rhombohedral Mn$_2$SbPSe$_6$ [R3] | DFT (r2SCAN) | net magnetization 0.8 μ_B/atom
L12 Fe$_3$Pt(111) slab [Pm$\bar{3}$m], slab thickness = 4.2 Å | DFT (PBEsol) | net magnetization 2.3 μ_B/atom
HfVS4 [C2/m] | PBE+D3(BJ) | net magnetization 0.2 μ_B/atom
orthorhombic MnCoNi$_2$B$_2$(110) slab [Fmm2], slab thickness = 3.6 Å | DFT (PBEsol) (remark: doubtful) | net magnetization 0.8 μ_B/atom
orthorhombic CuSeO$_4$ [Cmcm] | DFT (PBE) | net magnetization 0.2 μ_B/atom
ScN, thin film exposing the (001) face, ≈14 Å thick, Sc → Ti substitution at the outermost Sc sites | WC | net magnetization 0.0 μ_B/atom
tetragonal TiFeSb$_4$(100) slab [I422], slab thickness = 6.6 Å | WC | net magnetization 0.3 μ_B/atom
rhombohedral YFe$_3$ [R$\bar{3}$m] | DFT (PBE) | net magnetization 1.4 μ_B/atom [measured: saturation moment per atom = 1.31 μB]
rhombohedral K$_4$PtNi [R$\bar{3}$m] | DFT (PBEsol) | net magnetization 0.0 μ_B/atom
MgCuZn2O4 [Pm] | DFT (LDA) | net magnetization 0.1 μ_B/atom
cubic Cs$_2$NaFeF$_6$ [Fm$\bar{3}$m] | DFT (PBEsol) | net magnetization 0.5 μ_B/atom
hexagonal CoCu [P6$_3$/mmc] | DFT (PBE) | net magnetization 0.8 μ_B/atom
tetragonal K$_2$MgNiF$_6$ [P4/mmm] | DFT (PBEsol) | net magnetization 0.2 μ_B/atom
Ni [Fm-3m], (111) surface, 12.2 Å film | DFT (PBE) | net magnetization 0.7 μ_B/atom
CoRhAl [P3m1], (11-20) surface, 5.4 Å film | revPBE | net magnetization 0.6 μ_B/atom
rhombohedral GeCr$_2$SiSe$_6$ [R3], two-dimensional (2D) nanosheet, 2-layer-thick film | DFT (r2SCAN) | net magnetization 0.6 μ_B/atom